{"formula": "SnMg2GeO6", "sg": "R3", "xc": "rigid-ion Morse (force field)", "mean atomic volume [A^3/atom]": 11}
{"formula": "Zn2BiSbO6", "sg": "R-3", "xc": "r²SCAN", "mean atomic volume [A^3/atom]": 13}
{"formula": "Ga3La2Ca", "sg": "P4/mmm", "case": "uniaxial strain ∥ [001]: -1.2%", "xc": "HSE", "mean atomic volume [A^3/atom]": 26}
{"formula": "IrRuMo3Nb3", "sg": "Pmm2", "xc": "r²SCAN", "mean atomic volume [A^3/atom]": 16}
{"formula": "In3AlN3Sb", "sg": "Cm", "xc": "r2SCAN-L", "mean atomic volume [A^3/atom]": 18}
{"formula": "VCsOBr4", "sg": "C2", "xc": "HSE", "mean atomic volume [A^3/atom]": 35}
{"formula": "RbZnAlBr6", "sg": "P312", "xc": "r²SCAN", "mean atomic volume [A^3/atom]": 33}
{"formula": "ZnZrSc", "sg": "P4/nmm", "xc": "r2SCAN+D3(BJ)-ATM", "mean atomic volume [A^3/atom]": 20}
{"formula": "Sn3CoFe2", "sg": "Cmmm", "xc": "r²SCAN", "mean atomic volume [A^3/atom]": 18}
{"formula": "Cd2Ge", "sg": "Fm-3m", "xc": "r²SCAN", "mean atomic volume [A^3/atom]": 23}
{"formula": "TiTaNbIr", "sg": "F-43m", "case": "-0.5% biaxial strain in the (001) plane", "xc": "PET-MAD-S 1.6 (machine-learned potential)", "mean atomic volume [A^3/atom]": 16}
{"formula": "MgO", "sg": "Fm-3m", "case": "+0.75% uniaxial strain along [111]", "lab value": "unstrained MgO (Fm-3m): volume 9.34 Å³/atom (diffraction)", "xc": "optPBE-vdW", "mean atomic volume [A^3/atom]": 10}
{"formula": "Na2TiTeO6", "sg": "R3", "case": "-2.4% biaxial strain in the (0001) plane", "xc": "MACE-MPA-0 (machine-learned potential)", "mean atomic volume [A^3/atom]": 12}
{"formula": "Mn", "sg": "R-3m", "case": "+1% biaxial strain in the (0001) plane", "lab value": "unstrained Mn (I-43m): volume 12.21 Å³/atom (298 K, diffraction)", "xc": "PET-OMAD-S (machine-learned potential)", "mean atomic volume [A^3/atom]": 10}
{"formula": "Li2TaNbO6", "sg": "Amm2", "case": "+0.5% biaxial strain in the (001) plane", "xc": "vdW-DF2", "mean atomic volume [A^3/atom]": 15}
{"formula": "Sn3GeS2Se6", "sg": "P3m1", "case": "uniaxial strain ∥ [1-100]: +2.4%", "xc": "r2SCAN+D3(BJ)", "mean atomic volume [A^3/atom]": 25}